* PbCdSe$_{2}$ (No. 129): PET-MAD-S 1.6 (machine-learned potential) (remark: without LO-TO splitting) highest Γ-point phonon frequency 174 cm^-1
* LiGeAs (No. 166): rVV10 volume 20.2 Å^3/atom
* HfSnPtS$_{6}$ (No. 156): r2SCAN+D3(BJ) m$_{e}$* 0.53 m₀
* vacancy-ordered double perovskite Cs2HfBr6 (Fm-3m): DD-r2SCANH calculated band gap 5.91 eV
* ZrNbV$_{4}$ (No. 216): vdW-DF3-opt2 average DOS within approximately ±0.2 eV of the Fermi level 1.686 states/eV per atom
* hcp Ru (No. 194), uniaxially strained by +3% along [0001]: DFT (PBEsol) volume 13.6 Å^3/atom; vs lab value: unstrained Ru (P63/mmc): volume = 13.55 Å³/atom (diffraction)
* ZrTiAu (No. 74): PET-OMAD-S (machine-learned potential) ΔH$_{f}$ -0.37 eV/atom
* Ti5Mo3 (Pmm2): EAM (force field) compression modulus 156 GPa
* TiNb$_{4}$ (No. 166): PET-OMat-S (machine-learned potential) ΔH$_{f}$ 0.02 eV/atom
* Au$_{3}$NbSeTe$_{3}$ (No. 160): vdW-DF3-opt1 ΔH$_{f}$ -0.21 eV/atom
* Cu$_{3}$SbTe$_{4}$ (No. 215): r2SCAN+D4 average DOS within approximately ±0.4 eV of the Fermi level 0.398 states/eV per atom
* MoC (No. 63), at 12 gigapascals: r2SCAN meta-GGA (remark: without LO-TO splitting) highest Γ-point phonon frequency 565 cm^-1
* CdZnTe$_{2}$ (No. 156): HSE06 hybrid DFT calculated band gap 1.64 eV
* TaNbRu (No. 42): r2SCAN meta-GGA density ρ 12.57 g cm⁻³, average distance from each atom to its closest neighbor 2.753 angstrom, average distance from Ta to its 14 nearest neighbors 2.964 angstrom, average distance from Nb to its 14 nearest neighbors 2.968 angstrom
* YTiPO (No. 129): SevenNet-l3i5 (machine-learned potential) compression modulus 91 GPa
* Ir$_{2}$Ni (No. 164), uniaxially strained by +1% along [11-20]: MACE-MPA-0 (machine-learned potential) volume 13.5 Å^3/atom